Simulation summary

| crystal | symmetry | theory | remark | result | lab value |
|---|---|---|---|---|---|
| K3B6O10Br | No. 160 | r2SCANh | - | computed minimum vertical gap between the valence and conduction bands 6.67 eV | - |
| corundum-type Mg4Ta2O9 | P-3c1 | revPBE | the highest of several in any direction | LO phonon frequency at Γ 766 cm^-1 | - |
| manganese tantalum oxide Mn3Ta2O8 | No. 88 | PBEsol | - | unit-cell edge length a 11.164 Å; cell parameter along the c axis 9.743 Å | a = 11.273 Å (tetragonal anion-deficient fluorite-related, 300 K, powder neutron diffraction) |
| beryllium | No. 194 | B3LYP | without LO-TO splitting | highest Γ-point phonon frequency 679 cm^-1 | - |
| wurtzite ZnO | P63mc | MS2 | - | formation energy from the elements -1.41 eV per atom | formation enthalpy = -348.3 kJ/mol (zincite, 298 K) |
| calcium iridate | No. 63 | revPBE | - | spin moment of iridium 0.37 μB | - |
| thenardite-type silver sulfate | - | vdW-DF-cx | - | computed minimum vertical gap between the valence and conduction bands 1.42 eV | - |
| LaAu2Ge2 | I4/mmm | r2SCAN | - | formation energy from the elements -0.64 eV per atom | - |